Computed values

Within rev-vdW-DF2, NaSnAs in P63mc is found to have an average volume per atom of 27.5 A^3/atom.
Within vdW-DF3-opt2, lanthanum diselenide in Immm (+1.5% biaxial strain parallel to (010)) is found to have an average volume per atom of 29.5 A^3/atom.
Within PBEsol+U, Zn6S5Se in Pmm2 is found to have an average volume per atom of 18.9 A^3/atom.
In experiments on unstrained As (R-3m), the volume is 21.33 Å³/atom (78 K, diffraction). gray arsenic in R-3m (-3% uniaxial strain parallel to [11-20]) was studied in r2SCAN+D3(BJ) (remark: doubtful), where its average volume per atom equals 21.8 A^3/atom.
Within DFT (PBEsol), GaMg3La4 in R-3m (under 2 GPa) is found to have an average volume per atom of 27.2 A^3/atom.
Within DFT (PBEsol), SnMgPb2Se4 in P2/m is found to have an average volume per atom of 25.9 A^3/atom.
In the lab, CdTiO3 (Pna21) shows a volume of 11.03 Å³/atom (diffraction). Within DFT (PBEsol), cadmium titanium oxide in R3c is found to have an average volume per atom of 11.2 A^3/atom.
Ga3NAs2 in P3m1 (at 1.5 GPa) was studied in SevenNet-l3i5 (machine-learned potential), where its average volume per atom equals 19.0 A^3/atom.
Within DFT (PBEsol), Eu4SSe2Te in Cmmm is found to have an average volume per atom of 27.2 A^3/atom.
Within DFT (PBEsol), YIr4In in F-43m is found to have an average volume per atom of 17.1 A^3/atom.
MgSr3N in Pm-3m was studied in SOGGA, where its average volume per atom equals 29.7 A^3/atom.
Li2CsSbBr6 in R-3 was studied in r2SCAN+D3(BJ), where its average volume per atom equals 35.5 A^3/atom.
CuY2Lu in P4/mmm was studied in SCAN, where its average volume per atom equals 25.7 A^3/atom.
ordered Sn0.25Ge0.75 in R-3m (+3% uniaxial strain parallel to [11-20]) was studied in AM05, where its average volume per atom equals 26.5 A^3/atom.
Measurements on PtCr3 (Pm-3n) find a volume of 13.08 Å³/atom (diffraction). Within r2SCAN meta-GGA, A15 PtCr3 in Pm-3n is found to have an average volume per atom of 12.4 A^3/atom.
Within r2SCAN+rVV10, NbVMo2 in P4/mmm is found to have an average volume per atom of 15.6 A^3/atom.